Simulation summary

Compound & Symmetry & Case & Theory & Remark & Result & measured \\
\hline
Mn5CdS & P4/mmm & - & PBEsol & - & volume 13.1 Å³/atom & - \\
rhombohedral SnTiO2 (tin titanium oxide) & No. 166 & - & PBEsol & - & volume 16.6 Å³/atom & - \\
orthorhombic PbZnCd3SeTe4 & No. 21 & - & PET-OMat-S (machine-learned potential) & - & bulk modulus K 34 GPa & - \\
hexagonal Zr3P2S3 & No. 189 & uniaxial [0001] strain of -1.5%, laterally clamped & PET-OMAD-S (machine-learned potential) & - & E(ε) − E(0) 1.919 meV/atom; uniaxial stress (+ tensile, − compressive) -2.146 GPa & - \\
cubic BAs & - & - & MACE-MPA-0 (machine-learned potential) & - & volume 13.9 Å³/atom & volume 13.63 Å³/atom (diffraction) \\
orthorhombic HfNb3Si4 (hafnium niobium silicide) & No. 47 & at 12 GPa & PBEsol & - & DOS within ~0.2 eV of EF 0.472 states/eV per atom & - \\
cubic Co2P (cobalt phosphide) & No. 225 & - & PET-OMat-S (machine-learned potential) & - & frequency of the lowest Γ-point optical mode (negative values denote imaginary frequencies) 292.0 cm^-1 & - \\
rhombohedral NbVCSi & No. 160 & lattice fixed to that of TiNbCSi & PBEsol & - & DOS within ~0.2 eV of EF 0.904 states/eV per atom; ⟨vF⟩ 3.469 10⁵ m/s & - \\
WTiV2O8 & P2/m & +3% uniaxial strain along [001], other dimensions held & PBE & - & calculated energy band gap 0.00 eV & - \\
rhombohedral perovskite AlLaO3 & - & uniaxial strain ∥ [11-20]: +0.75% & MACE-MPA-0 (machine-learned potential) & - & E(ε) − E(0) 0.479 meV/atom; uniaxial stress (+ tensile, − compressive) 1.808 GPa & - \\
rhombohedral V13Fe8Al9 intermetallic & No. 160 & - & PBE & - & volume 13.0 Å³/atom & - \\
trigonal BiCs3SbCl9 & No. 156 & - & PBEsol & doubtful: it includes the strain energy of another functional's geometry & formation enthalpy -1.52 eV atom⁻¹ & - \\
orthorhombic WMo intermetallic & No. 65 & biaxial ε∥ = +2%, (010) plane & EAM (force field) & - & frequency of the lowest Γ-point optical mode (negative values denote imaginary frequencies) 137.5 cm^-1 & - \\
rhombohedral ZnBe3S2Te2 & No. 160 & - & vdW-DF-cx & - & formation enthalpy -0.58 eV atom⁻¹ & - \\
Bi2ScSbTe6 & - & sheet & MS2 & doubtful & ionization energy 5.53 eV & - \\
orthorhombic InGa3N4 (indium gallium nitride) & No. 38 & biaxial ε∥ = -0.5%, (010) plane & PET-OMat-S+D3(BJ) (machine-learned potential) & - & E(ε) − E(0) 0.612 meV/atom; half-trace of the in-plane stress tensor (compression negative) -1.613 GPa & - \\
CeLaFe2Si2 & P4mm & - & PET-OMat-S (machine-learned potential) & - & volume 19.2 Å³/atom & - \\
magnesite (MgCO3) & R-3c & - & PBE & - & mh* (harmonic average over directions) 3.299 m_e & - \\
SrZn2Ge2 & I4/mmm & +2% uniaxial strain along [100], other dimensions held & r2SCAN & - & average nearest-neighbour interatomic distance 2.728 angstrom; minimum first-shell distance around Zn 2.582 angstrom; longest center-to-vertex distance in the Zn coordination polyhedron 2.616 angstrom & - \\
monoclinic Al3As2Sb & No. 10 & - & r2SCAN & - & DOS within ~0.4 eV of EF 0.349 states/eV per atom & - \\
WSTe & - & 2D form & r2SCAN+rVV10 & doubtful & electron affinity χ 3.11 eV & - \\
Ag2CuSn & P3m1 & at 5 GPa & vdW-DF-C09 & - & volume 16.9 Å³/atom & - \\
trigonal RhPt2Al intermetallic & No. 156 & at 10 GPa & PBEsol & - & lattice parameter a 2.746 angstrom; cell parameter along the c axis 8.468 angstrom; ρ_calc 15.62 g/cm³; average nearest-neighbour interatomic distance 2.546 angstrom; average Rh-site bond length (12 nearest neighbors) 2.679 angstrom & - \\
InGa2N3 & I-4m2 & - & PBE+D3(BJ) & - & mh* (harmonic average over directions) 0.186 m_e & - \\